Q: What does r2SCAN0 give for cubic Al1 Li1 Nb1 Rh1 [F$\bar{4}$3m]?
A: The V/N is 14.1 Å3/atom.

Q: What does GGA-PBEsol give for tetragonal Fe4 Ir1 Ni1 Si2 [P$\bar{4}$m2]?
A: The V/N is 11.3 Å3/atom.

In experiments on C6Cl2N2S4 (P21/c), the volume is 16.90 Å³/atom (293 K, diffraction).
Q: What does rVV10 give for C6Cl2N2S4 [P21/c]?
A: The V/N is 16.5 Å3/atom.

As measured, C4H10Br2CuN10 (P-1) has a volume of 11.06 Å³/atom (295 K, diffraction).
Q: What does r2SCAN+rVV10 give for C4H10Br2CuN10 [P-1]?
A: The V/N is 10.5 Å3/atom.

Task: estimate the GGA-PBEsol result for monoclinic Al3 Ga1 O4 [C2].
Answer: V/N 12.8 Å3/atom

Task: estimate the GGA-PBEsol result for trigonal Cd2 Mg1 Te4 Zn1 [P3m1].
Answer: V/N 32.4 Å3/atom

Q: What does HSE give for orthorhombic Cd4 S2 Se1 Te1 [Pmm2]?
A: The V/N is 28.6 Å3/atom.

Q: What does GGA-PBEsol give for rhombohedral Co2 Hg1 Rh1 Sc4 [R$\bar{3}$m] ((0001) in-plane biaxial strain of -2.4%)?
A: The V/N is 16.3 Å3/atom.